the WFe$_3$P$_2$ (001) surface [Pmn2$_1$, orthorhombic] was studied in r²SCAN, where its surface energy equals 2.09 J/m2.
Within HSE, WO$_2$ [Pbcn, orthorhombic] is found to have a volume of 10.8 Å³/atom. Measurements on WO2 (P21/c) find a volume of 11.09 Å³/atom (diffraction).
Within diffusion Monte Carlo on cohesion (with LDA's fixed nodes, against r²SCAN), Sr$_2$SbI [R$\bar{3}$m, rhombohedral] is found to have a correction by diffusion Monte Carlo to the cohesive energy of -0.02 eV per atom.
Within PET-OMat, harmonic, on a structure that the potential relaxed and DFT didn't, Ru2WO6 [P321] is found to have a lowest optical phonon at Γ (negative if imaginary) by a learned potential of 107 cm⁻¹, a highest phonon at Γ without the LO shift by a learned potential of 751 cm⁻¹, a lowest phonon among the waves that double the cell (negative if imaginary) by a learned potential of 61 cm⁻¹, a most imaginary phonon (negative, or 0 if there is none) by a learned potential of 0 cm⁻¹, a top of the phonon spectrum by a learned potential of 751 cm⁻¹ and a mean phonon frequency by a learned potential of 387 cm⁻¹.